DFT (PBEsol) predicts that GaB₃AsBi₃ [Cm] has a polycrystalline longitudinal sound velocity of 4.307 km s⁻¹, a polycrystalline transverse sound velocity of 2.594 km s⁻¹ and a Debye temperature ΘD from the average sound velocity of 310.9 K.
DFT (PBEsol) gives Al5P4Sb [Imm2] a polycrystalline longitudinal sound velocity of 6.811 km s⁻¹, a polycrystalline transverse sound velocity of 3.797 km s⁻¹ and a Debye temperature ΘD from the average sound velocity of 449.6 K.
DFT (r2SCAN) gives Ta₃GeAs₅ [C2] a polycrystalline longitudinal sound velocity of 4.460 km s⁻¹, a polycrystalline transverse sound velocity of 2.139 km s⁻¹ and a Debye temperature ΘD from the average sound velocity of 280.5 K.
DFT (PBEsol) predicts that Mg₂Ba₂Te₃Se [Pm] has a polycrystalline longitudinal sound velocity of 3.596 km s⁻¹, a polycrystalline transverse sound velocity of 1.970 km s⁻¹ and a Debye temperature ΘD from the average sound velocity of 207.6 K.
DFT (r2SCAN) gives intermetallic NbV₇Ru₄ [Cm] a polycrystalline longitudinal sound velocity of 6.690 km s⁻¹, a polycrystalline transverse sound velocity of 3.511 km s⁻¹ and a Debye temperature ΘD from the average sound velocity of 489.3 K.
PET-MAD-S 1.6+D3(BJ) (machine-learned potential) predicts that silver niobium selenide (Ag₃NbSe₄) [P4̄3m] has a polycrystalline longitudinal sound velocity of 2.504 km s⁻¹, a polycrystalline transverse sound velocity of 1.351 km s⁻¹ and a Debye temperature ΘD from the average sound velocity of 146.1 K.
PET-MAD-S 1.6 (machine-learned potential) gives potassium zirconium tungsten oxide (K₂ZrWO₆) [Fm3̄m] a polycrystalline longitudinal sound velocity of 7.255 km s⁻¹, a polycrystalline transverse sound velocity of 4.219 km s⁻¹ and a Debye temperature ΘD from the average sound velocity of 591.5 K.
DFT (PBEsol) predicts that zirconium silicide (ZrSi) [Fm3̄m] has a polycrystalline longitudinal sound velocity of 5.973 km s⁻¹, a polycrystalline transverse sound velocity of 3.042 km s⁻¹ and a Debye temperature ΘD from the average sound velocity of 379.8 K.
DFT (PBEsol) predicts that Mg₂Cd₂STeSe₂ [Amm2] has a polycrystalline longitudinal sound velocity of 3.893 km s⁻¹, a polycrystalline transverse sound velocity of 1.831 km s⁻¹ and a Debye temperature ΘD from the average sound velocity of 202.7 K.
DFT (PBEsol) predicts that vanadium hafnium tantalum carbide (VHfTaC₃) [Imm2] has a polycrystalline longitudinal sound velocity of 7.049 km s⁻¹, a polycrystalline transverse sound velocity of 4.252 km s⁻¹ and a Debye temperature ΘD from the average sound velocity of 635.7 K.
DFT (r2SCAN) predicts that Pb2HfTiO6 [Cm] has a polycrystalline longitudinal sound velocity of 4.703 km s⁻¹, a polycrystalline transverse sound velocity of 2.477 km s⁻¹ and a Debye temperature ΘD from the average sound velocity of 340.8 K.
PET-OMAD-S (machine-learned potential) predicts that B₄AsP₃ [Cm] has a polycrystalline longitudinal sound velocity of 9.406 km s⁻¹, a polycrystalline transverse sound velocity of 5.897 km s⁻¹ and a Debye temperature ΘD from the average sound velocity of 843.0 K.
PET-OMat-S (machine-learned potential) gives magnesium cobalt antimonide (MgCoSb) [F4̄3m] a polycrystalline longitudinal sound velocity of 4.837 km s⁻¹, a polycrystalline transverse sound velocity of 2.624 km s⁻¹ and a Debye temperature ΘD from the average sound velocity of 329.3 K.
SevenNet-0 (machine-learned potential) gives strontium hafnium oxide (Sr₆HfO₈) [Fm3̄m] a polycrystalline longitudinal sound velocity of 5.430 km s⁻¹, a polycrystalline transverse sound velocity of 3.088 km s⁻¹ and a Debye temperature ΘD from the average sound velocity of 392.4 K.
DFT (LDA) predicts that Al₃BP₂As₂ [Pmm2] has a polycrystalline longitudinal sound velocity of 6.982 km s⁻¹, a polycrystalline transverse sound velocity of 3.928 km s⁻¹ and a Debye temperature ΘD from the average sound velocity of 489.3 K.
DFT (PBEsol) predicts that Mg₆TeS₅ [Pm] has a polycrystalline longitudinal sound velocity of 5.446 km s⁻¹, a polycrystalline transverse sound velocity of 2.546 km s⁻¹ and a Debye temperature ΘD from the average sound velocity of 295.4 K.
PET-OMat-S (machine-learned potential) gives intermetallic KNa₂Bi [Fm3̄m] (lattice parameters set to KNa₂Sb values) a polycrystalline longitudinal sound velocity of 2.997 km s⁻¹, a polycrystalline transverse sound velocity of 1.729 km s⁻¹ and a Debye temperature ΘD from the average sound velocity of 184.4 K.
DFT (PBEsol) predicts that barium lead tin fluoride (BaPbSn₂F₈) [Imm2] has a polycrystalline longitudinal sound velocity of 3.406 km s⁻¹, a polycrystalline transverse sound velocity of 1.743 km s⁻¹ and a Debye temperature ΘD from the average sound velocity of 222.3 K.
PET-OMat-S (machine-learned potential) predicts that intermetallic Co₂LiSn [Fm3̄m] has a polycrystalline longitudinal sound velocity of 5.106 km s⁻¹, a polycrystalline transverse sound velocity of 2.778 km s⁻¹ and a Debye temperature ΘD from the average sound velocity of 390.9 K.
PET-OMAD-S (machine-learned potential) predicts that half-Heusler RhTiSb [F4̄3m] has a polycrystalline longitudinal sound velocity of 5.019 km s⁻¹, a polycrystalline transverse sound velocity of 2.524 km s⁻¹ and a Debye temperature ΘD from the average sound velocity of 318.1 K.
DFT (PBEsol) predicts that Ta3NbCo4Si4 [P-43m] has a polycrystalline longitudinal sound velocity of 6.309 km s⁻¹, a polycrystalline transverse sound velocity of 3.552 km s⁻¹ and a Debye temperature ΘD from the average sound velocity of 483.1 K.
DFT (PBEsol) gives Cd₄BeMgSe₂Te₄ [C2] a polycrystalline longitudinal sound velocity of 3.547 km s⁻¹, a polycrystalline transverse sound velocity of 1.746 km s⁻¹ and a Debye temperature ΘD from the average sound velocity of 189.0 K.
PET-MAD-S 1.6+D3(BJ) (machine-learned potential) gives In4BAs2PSb2 [Cm] a polycrystalline longitudinal sound velocity of 4.253 km s⁻¹, a polycrystalline transverse sound velocity of 2.332 km s⁻¹ and a Debye temperature ΘD from the average sound velocity of 260.7 K.
DFT (PBEsol) predicts that Cd₄MgSe₄S [P1] has a polycrystalline longitudinal sound velocity of 3.812 km s⁻¹, a polycrystalline transverse sound velocity of 1.760 km s⁻¹ and a Debye temperature ΘD from the average sound velocity of 196.9 K.
DFT (PBEsol) gives fcc Ru a polycrystalline longitudinal sound velocity of 6.976 km s⁻¹, a polycrystalline transverse sound velocity of 3.989 km s⁻¹ and a Debye temperature ΘD from the average sound velocity of 556.0 K. Measurements on Ru (P63/mmc) find a longitudinal speed of sound of 6530 m/s and a Debye temperature of 555 K (compiled low-temperature limit). Measurements on Ru (hcp, P63/mmc) find a transverse speed of sound of 3740 m/s, or 3.74 km/s.
SevenNet-l3i5 (machine-learned potential) predicts that calcium indium nitride (Ca₃InN) [Pm3̄m] has a polycrystalline longitudinal sound velocity of 5.174 km s⁻¹, a polycrystalline transverse sound velocity of 2.943 km s⁻¹ and a Debye temperature ΘD from the average sound velocity of 336.5 K.
PET-OMAD-S (machine-learned potential) predicts that intermetallic AgPtCu₄ [F4̄3m] has a polycrystalline longitudinal sound velocity of 4.498 km s⁻¹, a polycrystalline transverse sound velocity of 2.173 km s⁻¹ and a Debye temperature ΘD from the average sound velocity of 311.4 K.
MACE-MPA-0 (machine-learned potential) predicts that strontium titanium lead oxide (Sr₂TiPbO₆) [Fm3̄m] has a polycrystalline longitudinal sound velocity of 6.057 km s⁻¹, a polycrystalline transverse sound velocity of 3.309 km s⁻¹ and a Debye temperature ΘD from the average sound velocity of 457.1 K.
MACE-MPA-0 (machine-learned potential) gives TaZrMo4 [F-43m] a polycrystalline longitudinal sound velocity of 5.305 km s⁻¹, a polycrystalline transverse sound velocity of 2.517 km s⁻¹ and a Debye temperature ΘD from the average sound velocity of 324.2 K.
PET-OMAD-S (machine-learned potential) predicts that intermetallic CaLaAgCu [F4̄3m] has a polycrystalline longitudinal sound velocity of 3.569 km s⁻¹, a polycrystalline transverse sound velocity of 1.816 km s⁻¹ and a Debye temperature ΘD from the average sound velocity of 209.7 K.
DFT (PBEsol) predicts that PdPt5Cu2 [I4/mmm] has a polycrystalline longitudinal sound velocity of 4.384 km s⁻¹, a polycrystalline transverse sound velocity of 2.013 km s⁻¹ and a Debye temperature ΘD from the average sound velocity of 279.8 K.
DFT (PBEsol) gives yttrium rhodium antimonide (Y₂Rh₂Sb) [Immm] a polycrystalline longitudinal sound velocity of 4.582 km s⁻¹, a polycrystalline transverse sound velocity of 2.138 km s⁻¹ and a Debye temperature ΘD from the average sound velocity of 261.5 K.